First-principles data

Compound  Space group  System  Theory  Remark  Result  experiment
RuNiAl₂  P4/mmm, no. 123  +0.8% biaxial strain in the (001) plane  LAK  -  density of states within about 0.2 eV of the Fermi energy 0.319 states/eV per atom; average electron speed at the Fermi level 5.709 10⁵ m/s; E(ε) − E(0) 1.824 meV per atom; mean in-plane normal stress in the tension-positive convention 2.743 GPa  -
MoRu  P6̄m2, no. 187  at 7.5 GPa  rSCAN  -  density of states within about 0.2 eV of the Fermi energy 0.819 states/eV per atom; average electron speed at the Fermi level 5.436 10⁵ m/s  -
VTiSi2  Cmmm  on the lattice of HfTiSi2  DFT (LDA)  -  density of states within about 0.2 eV of the Fermi energy 0.881 states/eV per atom  -
CaVO₃  Pm3̄m, no. 221  on the lattice of CaSnO3  revPBE  -  density of states within about 0.2 eV of the Fermi energy 0.394 states/eV per atom; DOS spin polarization near EF 91.53 %; largest local magnetic moment (spin contribution) 0.916 μB  -
hcp Ni  P6₃/mmc, no. 194  -  DFT-PBE  -  density of states within about 0.2 eV of the Fermi energy 2.088 states/eV per atom; DOS spin polarization near EF -83.39 %; Hill shear modulus 77.87 GPa; E_VRH 206.2 GPa; largest local magnetic moment (spin contribution) 0.620 μB; total energy with respect to the face-centered cubic phase 28.12 meV per atom  Ni (Fm-3m): shear modulus = 80 GPa, Young's modulus = 207 GPa (bulk), ordered moment = 0.62 μB (for Ni, neutron scattering)
ZrTiPd2Si4  Pm  +4.5% shear strain between [010] and [001]  DFT-PBEsol  -  density of states within about 0.2 eV of the Fermi energy 0.423 states/eV per atom; E(ε) − E(0) 7.327 meV per atom; stress in shear 3.442 GPa  -
WCo₆  I4/mmm, no. 139  -  DFT-PBEsol  -  density of states within about 0.2 eV of the Fermi energy 1.177 states/eV per atom; DOS spin polarization near EF -54.85 %; largest local magnetic moment (spin contribution) 1.635 μB  -
NbMo  Cmmm  -  DFT-PBEsol  -  density of states within about 0.2 eV of the Fermi energy 0.624 states/eV per atom; average electron speed at the Fermi level 7.514 10⁵ m/s  -
HfMoN₂  P6̄m2, no. 187  +1.5% biaxial strain in the (11-20) plane  DFT-PBEsol  -  density of states within about 0.2 eV of the Fermi energy 0.601 states/eV per atom; E(ε) − E(0) 7.109 meV per atom; mean in-plane normal stress in the tension-positive convention 7.461 GPa  -
TiAl₂  Cmmm, no. 65  -3.6% biaxial strain in the (001) plane  DFT-PBEsol  -  density of states within about 0.2 eV of the Fermi energy 0.405 states/eV per atom; E(ε) − E(0) 31.08 meV per atom; mean in-plane normal stress in the tension-positive convention -9.361 GPa  -
Mn  Im-3m  -  DFT-PBE  not the ground state  density of states within about 0.2 eV of the Fermi energy 2.060 states/eV per atom; average electron speed at the Fermi level 2.537 10⁵ m/s; DOS spin polarization near EF 58.23 %; largest local magnetic moment (spin contribution) 0.907 μB  Mn (α (A12), I-43m): ordered moment = 0.5 μB (for Mn, 24g2 site)
GeV₄C₄Sn  Imm2, no. 44  -  DFT-PBEsol  -  density of states within about 0.2 eV of the Fermi energy 0.692 states/eV per atom; DOS spin polarization near EF 14.93 %; largest local magnetic moment (spin contribution) 1.287 μB  -